Simulation summary

Within r2SCAN, AlGa5P4Sb2 (space group Pmm2) is found to have a reciprocal of the direction-averaged inverse hole effective mass of 0.245 m_e.
Within r2SCAN, Li2AgSbS4 (space group I-42m) is found to have a ρ of 3.450 g/cm^3, a mean NN distance of 2.401 angstrom, an a-axis lattice constant of 5.750 angstrom, a unit-cell parameter c of 10.82 angstrom and a ⟨d⟩ from the Sb site to its 4 NNs of 2.357 angstrom.
GaAg2BSe4 (space group I-4) was studied in PBEsol, where its wavenumber of the lowest-lying optical phonon at the Brillouin zone centre (negative if imaginary) equals 20.20 cm-1, its isotropic average of the lattice thermal conductivity tensor at 300 K equals 0.899 W m-1 K-1, its lattice thermal conductivity κL along c at 300 K equals 0.730 W m-1 K-1 and its mean κ_lat of the monoisotopic crystal at T = 300 K equals 0.906 W m-1 K-1.
ScRbO2 (space group P63/mmc) (at 4.5 GPa) was studied in r2SCAN, where its wavenumber of the lowest-lying optical phonon at the Brillouin zone centre (negative if imaginary) equals 76.34 cm-1.
Within DD-r²SCANH, ordered Mg0.75Cd0.25Te (space group P-43m) (under uniaxial strain of -0.5% in the [111] direction) is found to have a calculated Eg of 3.17 eV. In the lab, Mg0.75Cd0.25Te (alloy, F-43m) shows a band gap of 2.8 eV (film).
Within r2SCAN, Lu2S3 (space group C2/c) is found to have a ρ of 6.204 g/cm^3, a mean NN distance of 2.639 angstrom, an a-axis lattice constant of 6.767 angstrom, a lattice constant b of 11.35 angstrom, a unit-cell parameter c of 6.613 angstrom and a cell angle beta (conventional cell) of 109.9 deg. In experiments on Lu2S3 (rhombohedral, R-3c), the density is 6.26 g/cm³ (298 K).
CrNaCsCl6 (space group P312) (keeping the CsNaMoCl6 lattice) was studied in HSE12s, where its maximum spin magnetic moment on a single atom equals 2.965 μB.
Within SOGGA, Zn2Ti3Si (space group P4/mmm) is found to have an enthalpy of formation of -0.38 eV atom⁻¹.